* rhombohedral KNa2AlH6 in R3, ion: Na, by: vacancy: the learned potential PET-MAD (on structures that it relaxed and DFT didn't) Em for Na vacancy migration (ML potential) 0.36 eV, activation energy for sodium migration in all three dimensions by the vacancy mechanism, from a machine-learned interatomic potential 0.36 eV
* orthorhombic TaOF3 in Cmcm: DFT-HSE06 calculated smallest valence-to-conduction band separation at the same k-point 5.22 eV
* tetragonal TbIrSi3 in I4mm: DFT-r2SCAN (remark: 4f moments left out) total magnetic moment per atom 0.00 Bohr magnetons per atom
* tetragonal Ba3SiO5 in I4/mcm: DFT-r2SCAN volume 16.7 Å^3/atom; vs experiment: volume = 16.62 Å³/atom (diffraction)
* cubic Ba3Ir4Sb4 in I-43m: r2SCAN+rVV10 largest atomic magnetic moment 0.34 Bohr magnetons, μ_0M_s 0.08 T, modulus of the electron spin polarization P(EF) 82 %, energy of the lowest non-ferromagnetic order relative to the ferromagnetic state 13 meV per magnetic atom
* tetragonal HfAu2(110) slab in I4/mmm: learned potential, on a structure that it relaxed and DFT didn't hydrogen adatom adsorption energy Ead predicted by an ML potential on its own relaxed structure -0.02 eV, adsorption energy E_ads of OH (structure optimized and energy computed with a machine-learning interatomic potential) -1.75 eV, ΔE_ads(H) − ΔE_ads(OH) (MLIP energies, MLIP-relaxed geometry) 1.73 eV
* WS2: monolayer WS2 with 1 S and 3 H added, structure 59cb28: PBEsol E − E_initial -2.33 eV
* tetragonal Li2BaPd2(001) slab in I4/mmm: DFT-r2SCAN E_surf 0.82 J/m2
* millerite (NiS) in R3m: DFT-PBE ΔEf -0.37 eV per atom; vs experiment: formation enthalpy = -82 kJ/mol (millerite, 298.15 K)
* SrMgPd2Ag in Pmmn, no spin: DFT-r2SCAN calculated bandgap energy 0.00 eV
* tetragonal Mg2SnO4 in P4122: a hybrid's calculation of manganese's light (HSE06 ΔSCF on r2SCAN+U's structure, scaled to measurement) Mn²⁺ emission energy 2.42 eV
* orthorhombic BaBiO2I in Cmcm: DFT-r2SCAN volume 25.6 Å^3/atom; vs experiment: volume = 24.69 Å³/atom (diffraction)
* monoclinic PbHg2Cl8 in C2/m: HSE06+D3 total magnetic moment per atom 0.00 Bohr magnetons per atom
* InSe: monolayer InSe with 3 S added and 1 Se removed, structure 364dbe: PBEsol E − E_initial -1.93 eV
* hexagonal Sm3Sc3Pd2Pt in P-62m: DFT-r2SCAN density ρ 7.83 g/cc, decomposition energy ΔEd (compound minus competing phases) 35 meV/atom, D(EF) 1.06 per eV per atom
* monoclinic Rb2Sn2O3 in C2/m: DFT-r2SCAN calculated bandgap energy 1.76 eV